| Compound | Symmetry | System | Theory | Remark | Result | experimental value |
|---|---|---|---|---|---|---|
| FrOsF6 | R-3m | -1% biaxial strain in the (10-10) plane | HSE06 | - | cell length c 8.349 Å; density ρ 5.336 g cm⁻³; mean nearest-neighbour distance 2.050 Å; min. F–1NN distance 1.879 Å; distance from F to its farthest first-shell neighbor 1.880 Å; out-of-plane strain ε_⊥ for the (10-10) orientation 0.521 % | - |
| InGa5Sb6 | No. 156 | -2% biaxial strain in the (10-10) plane | r2SCAN | - | cell length c 21.24 Å; density ρ 5.688 g cm⁻³; mean nearest-neighbour distance 2.641 Å; min. In–1NN distance 2.740 Å; distance from In to its farthest first-shell neighbor 2.786 Å; out-of-plane strain ε_⊥ for the (10-10) orientation 1.312 % | - |
| ZnPbF6 | No. 148 | +3% uniaxial strain along [1-100] | HSE06 | - | cell length c 14.05 Å; density ρ 5.163 g cm⁻³; mean nearest-neighbour distance 2.035 Å; min. Pb–1NN distance 2.063 Å; distance from Pb to its farthest first-shell neighbor 2.065 Å; mean ε_trans -0.091 % | unstrained ZnPbF6 (R-3): a = 5.21, c = 14.15 Å (diffraction) |
| α-V2O5 | Pmmn | +3% biaxial strain in the (100) plane | r2SCAN | doubtful: two programs disagree under PBEsol | cell length c 4.508 Å; min. O–1NN distance 1.572 Å | V2O5 (Pmmn): a = 11.51, c = 4.37 Å (single crystal, on the paper's own axes) |
| NaLuPo2 | No. 166 | +1.6% uniaxial strain along [11-20] | r2SCAN | - | cell length c 22.98 Å; density ρ 7.672 g cm⁻³; mean nearest-neighbour distance 3.166 Å; min. Lu–1NN distance 3.121 Å; distance from Lu to its farthest first-shell neighbor 3.139 Å; mean ε_trans -0.400 % | - |
| kesterite-type Cu2ZnGeTe4 | - | +0.5% biaxial strain in the (110) plane | r2SCAN | - | cell length c 12.05 Å; density ρ 5.883 g cm⁻³; mean nearest-neighbour distance 2.584 Å; min. Zn–1NN distance 2.641 Å; distance from Zn to its farthest first-shell neighbor 2.646 Å; out-of-plane strain ε_⊥ for the (110) orientation -0.337 % | unstrained Cu2ZnGeTe4 (stannite, I-42m): density 6.067 g/cm³ (300 K, X-ray) |
| W3N2 | No. 167 | - | r2SCAN | doubtful: two programs disagree under PBEsol | cell length c 15.78 Å | - |
| Rb2PtF4Cl2 | No. 139 | - | r2SCAN | doubtful: two programs disagree under PBEsol | cell length c 8.210 Å | - |
| Nb5Ru | No. 123 | +1.6% uniaxial strain along [100] | r2SCAN | - | cell length c 9.802 Å; density ρ 9.057 g cm⁻³; mean nearest-neighbour distance 2.809 Å; min. Nb–1NN distance 2.781 Å; distance from Nb to its farthest first-shell neighbor 3.338 Å; mean ε_trans -0.551 % | - |
| ZnWN2 | No. 194 | -2.25% biaxial strain in the (10-10) plane | r2SCAN | - | cell length c 10.55 Å; density ρ 12.01 g cm⁻³; mean nearest-neighbour distance 2.109 Å; min. N–1NN distance 2.101 Å; distance from N to its farthest first-shell neighbor 2.178 Å; out-of-plane strain ε_⊥ for the (10-10) orientation 1.410 % | - |
| BaPtCuZn | No. 160 | - | r2SCAN | doubtful: two programs disagree under PBEsol | cell length c 16.55 Å | - |
| Nb2GaC MAX phase | P63/mmc | +1.6% biaxial strain in the (10-10) plane | r2SCAN | - | cell length c 13.77 Å; density ρ 7.539 g cm⁻³; mean nearest-neighbour distance 2.348 Å; min. Nb–1NN distance 2.178 Å; distance from Nb to its farthest first-shell neighbor 2.202 Å; out-of-plane strain ε_⊥ for the (10-10) orientation -1.182 % | unstrained Nb2GaC (P63/mmc): a = 3.13, c = 13.56 Å, density 7.73 g/cm³ (theoretical density from lattice parameters) |
| 10H-ZnS | No. 186 | +1.5% biaxial strain in the (11-20) plane | r2SCAN | - | cell length c 31.60 Å; density ρ 4.059 g cm⁻³; mean nearest-neighbour distance 2.343 Å; min. S–1NN distance 2.343 Å; distance from S to its farthest first-shell neighbor 2.359 Å; out-of-plane strain ε_⊥ for the (11-20) orientation -1.131 % | unstrained ZnS (phase not stated): density 4.11 g/cm³ (Irtran-2); unstrained ZnS (wurtzite 10H, P63mc): a = 3.824, c = 31.2 Å |
| CaMnRhP2 | No. 119 | -0.5% uniaxial strain along [100] | r2SCAN | - | cell length c 9.888 Å; density ρ 5.605 g cm⁻³; mean nearest-neighbour distance 2.439 Å; min. Mn–1NN distance 2.276 Å; distance from Mn to its farthest first-shell neighbor 2.285 Å; mean ε_trans 0.169 % | - |
| InAl2PSb2 | No. 8 | - | r2SCAN | - | cell length c 10.61 Å; density ρ 4.368 g cm⁻³; mean nearest-neighbour distance 2.599 Å; average distance between P and its 4 nearest neighbours 2.554 Å | - |
| TeO2 | No. 43 | - | PBEsol | - | cell length c 4.564 Å; density ρ 5.736 g cm⁻³ | TeO2 (α (paratellurite), P41212): density 6 g/cm³ (single crystal) |
| CaRu2GeAs | No. 107 | +1% biaxial strain in the (100) plane | r2SCAN | - | cell length c 10.20 Å; density ρ 7.111 g cm⁻³; mean nearest-neighbour distance 2.586 Å; min. Ge–1NN distance 2.420 Å; distance from Ge to its farthest first-shell neighbor 2.732 Å; out-of-plane strain ε_⊥ for the (100) orientation -0.712 % | - |
| SrCu2Te2 | I4/mmm | +2.4% uniaxial strain along [100] | HSE06 | - | cell length c 14.07 Å; density ρ 6.210 g cm⁻³; mean nearest-neighbour distance 2.846 Å; min. Cu–1NN distance 2.678 Å; distance from Cu to its farthest first-shell neighbor 2.989 Å; mean ε_trans -0.410 % | - |
| ZrSiC2 | No. 160 | - | r2SCAN | doubtful | cell length c 16.90 Å | - |
| ZrTiAg | No. 107 | -2% uniaxial strain along [100] | r2SCAN | - | cell length c 11.93 Å; density ρ 7.189 g cm⁻³; mean nearest-neighbour distance 2.871 Å; min. Ti–1NN distance 2.829 Å; distance from Ti to its farthest first-shell neighbor 3.124 Å; mean ε_trans 0.661 % | - |
| NSe2O | No. 2 | - | r2SCAN+D3(BJ) | doubtful: two programs disagree under rVV10 | cell length c 10.38 Å | - |
| LaLuCo2Si2 | No. 74 | -1.2% uniaxial strain along [100] | r2SCAN | doubtful: two programs disagree under PBEsol | cell length c 15.12 Å; mean ε_trans 0.373 % | - |
| Mg2Cd3Te5 | No. 160 | -1% biaxial strain in the (10-10) plane | HSE06 | - | cell length c 55.83 Å; density ρ 4.951 g cm⁻³; mean nearest-neighbour distance 2.804 Å; min. Te–1NN distance 2.785 Å; distance from Te to its farthest first-shell neighbor 2.834 Å; out-of-plane strain ε_⊥ for the (10-10) orientation 0.960 % | - |
| LaAu2ZnGa | No. 22 | - | PBEsol | doubtful | cell length c 11.05 Å | - |